- NbSiC2 in P3m1, #156: r2SCAN volume 12.2 Å³ per atom
- SrTiO3 in P4mm, at 15 GPa: PBEsol lattice constant a 3.807 Å, lattice constant c 3.807 Å, density 5.524 g/cm³, mean distance to the nearest neighbour 2.061 Å, shortest distance from Sr to its first shell of neighbours 2.692 Å, longest distance from Sr to its first shell of neighbours 2.692 Å [measured: SrTiO3 (Pm-3m) at ambient pressure: density 5.13 g/cm³ (specific gravity)]
- calcite-type VBO3 in R-3c, #167, (0001)-layered antiferromagnetic order: PBE largest spin moment on one atom 1.737 μB, energy relative to the ferromagnetic start 95.15 meV per V atom
- TiO2-II in Pbcn, #60, uniaxial strain ∥ [001]: +1.6%, transverse dimensions constant: MACE-MPA-0 (machine-learned potential) (remark: without LO-TO splitting) highest zone-center phonon frequency 782 cm⁻¹ [measured: unstrained TiO2 (rutile, P42/mnm): highest zone-centre phonon 826 cm⁻¹ (Raman)]
- Ag3PS4 in I-42m, #121: HSE06 computed smallest direct gap 2.351 eV [measured: Ag3PS4 (Pmn21): band gap 2.43 eV (powder, diffuse reflectance)]
- Li2TaNbO6 in R3, #146, external pressure of 2 GPa: PBEsol volume 10.3 Å³ per atom
- Fe2NiB in I-4, #82, +1% equibiaxial strain in (001): PBEsol lattice constant a 8.486 Å, lattice constant c 4.117 Å, density 8.118 g/cm³, mean distance to the nearest neighbour 2.103 Å, shortest distance from Ni to its first shell of neighbours 2.077 Å, longest distance from Ni to its first shell of neighbours 2.665 Å
- AlN, +0.75% equibiaxial strain in (0001): PBEsol volume 10.6 Å³ per atom [measured: unstrained AlN (P63mc): volume 10.43 Å³/atom (diffraction)]
- WMoN2 in P3m1, +0.75% uniaxial strain along [0001]: PBE volume 11.8 Å³ per atom
- BiPTe in P3m1, #156: vdW-DF-cx volume 28.1 Å³ per atom
- H4CuO2Cl2 in C2/m, #12: r2SCAN (remark: not the ground state; doubtful) volume 12.3 Å³ per atom [measured: H4CuO2Cl2 (Pmna): volume 12.57 Å³/atom (diffraction)]
- monoclinic NbTe2 in C2/m, #12, external pressure of 1.5 GPa: PBE+D3(BJ) volume 24.4 Å³ per atom [measured: NbTe2 (C2/m) at ambient pressure: volume 26.20 Å³/atom (diffraction)]